LaOBr in P4/nmm by HSE06 hybrid DFT -> calculated energy gap 5.29 eV [experimental value: band gap 5.35 eV (powder, diffuse reflectance)]